First-principles data

We ran DFT (PBEsol) on GdLuO₃ in P3m1 and found that its maximum spin magnetic moment on a single atom is 6.772 μB.
When hausmannite (Mn₃O₄) is calculated with DFT (PBEsol) (remark: not the ground state; doubtful: the moment doesn't fit the electron count, so bands are partly filled on this k-mesh), the maximum spin magnetic moment on a single atom is 4.237 μB. Experimentally, it has an ordered moment of 4.65 μB (for Mn, the largest, on the Mn²⁺ site, at 4.2 K, by neutron diffraction).
We ran PBE+D4 on a C atom occupying a N lattice site (next to 2 B) in a sheet of AlBN₂ (substituted fraction x = 1/16) and found that its maximum spin magnetic moment on a single atom is 0.314 μB.
When BiMn2SbO6 in R3 is calculated with HSE06 hybrid DFT, the maximum spin magnetic moment on a single atom is 4.047 μB.
We ran DFT (PBEsol) on a neutral missing Cl atom (site 2 of 3) in Cs₆Cl₅Br in Cmmm (simulation box of 24 atoms) and found that its maximum spin magnetic moment on a single atom is 0.006 μB.
When BiSbFe₂O₆ in R3 is calculated with DFT (PBE), the maximum spin magnetic moment on a single atom is 3.720 μB.
We ran r2SCAN meta-GGA on GaSi₁₁N₁₆ in Pm (remark: doubtful: the moment doesn't fit the electron count, so bands are partly filled on this k-mesh) and found that its maximum spin magnetic moment on a single atom is 0.176 μB.
We ran MS2 on Ba substituting for Rb in RbCl in Cmmm (under -1.2% of biaxial strain in the (110) plane, 25% Ba) and found that its maximum spin magnetic moment on a single atom is 0.129 μB.
When a nanosheet of CrSBr is calculated with rev-vdW-DF2, the maximum spin magnetic moment on a single atom is 2.928 μB.
We ran DFT (PBEsol) on a neutral Ti-on-Sr antisite defect in cubic SrTiO₃ in Pm3̄m (simulation box of 40 atoms) and found that its maximum spin magnetic moment on a single atom is 1.430 μB.
When the (100) surface of YCrO3 in Pnma (11.0 Å film) is calculated with PBE+U (remark: not the ground state), the maximum spin magnetic moment on a single atom is 2.902 μB.
We ran r2SCAN meta-GGA on a N atom occupying an O lattice site in Na₂MoO₄ in I4₁/amd (substituted fraction x = 1/16) (remark: doubtful) and found that its maximum spin magnetic moment on a single atom is 0.552 μB.
We ran DFT (PBE) on a neutral Li interstitial in Zr3TiO8 in I-42m (24-atom cell) and found that its maximum spin magnetic moment on a single atom is 0.439 μB.
We ran r2SCAN0 on Co₃Cl₅Br in Cm and found that its maximum spin magnetic moment on a single atom is 2.724 μB.
When a N atom occupying an O lattice site (site 4 of 5) in LaP₃O₉ in C222₁ (substituted fraction x = 1/18) is calculated with AM05 (remark: doubtful: differences from other cells or methods may come from unequal k-meshes, smearings or other settings), the maximum spin magnetic moment on a single atom is 0.536 μB.
We ran PW91 on NiZrF₆ in Fm3̄m and found that its maximum spin magnetic moment on a single atom is 1.751 μB.
When Cs₂AgCrCl₆ in P3̄m1 is calculated with DFT (PBE), the maximum spin magnetic moment on a single atom is 2.866 μB.
We ran DFT (PBEsol) on the (100) surface of CuV2O6 in P-1 (6.9 Å film) and found that its maximum spin magnetic moment on a single atom is 0.542 μB.
When the (100) surface of LiCoPO₄ in I4̄ (film thickness 4.8 Å) is calculated with WC, the maximum spin magnetic moment on a single atom is 2.551 μB.
When Sr₂Co₂O₅ in P4/mmm is calculated with WC, the maximum spin magnetic moment on a single atom is 2.307 μB. In experiments on SrCoO2.5 (Ima2), the ordered moment is 3.12 μB (for Co, give or take 0.13, the larger of two, on the octahedral site, at 10 K, by neutron diffraction, on a powder).
When the (11-20) surface of CuCrS2 in R3m (3.5 Å film) is calculated with DFT (PBEsol), the maximum spin magnetic moment on a single atom is 2.535 μB.
When H₄Pb₂CuO₄Cl₂ in P4mm is calculated with PBE+U, the maximum spin magnetic moment on a single atom is 0.713 μB.
We ran r2SCAN meta-GGA on a N atom occupying an O lattice site (site 2 of 2) in ScAl₃O₆ in R3 (with 16.7% nitrogen) (remark: doubtful) and found that its maximum spin magnetic moment on a single atom is 0.551 μB.
When the (112̄0) surface of MnZnOTe in P3m1 (film thickness 5.9 Å) is calculated with LDA+U, the maximum spin magnetic moment on a single atom is 4.488 μB.